1. åkermanite (Ca₂MgSi₂O₇): LDA cell volume per atom 12.2 A^3/atom [lab value: volume 12.81 Å³/atom (diffraction)]
2. orthorhombic GdPt [Pnma]: RPBE cell volume per atom 23.6 A^3/atom [lab value: volume 22.25 Å³/atom (diffraction)]
3. tetragonal CeC₂: PBE0 cell volume per atom 16.2 A^3/atom [lab value: volume 16.21 Å³/atom (diffraction)]
4. scheelite-type LiLuF₄: r2SCAN cell volume per atom 11.5 A^3/atom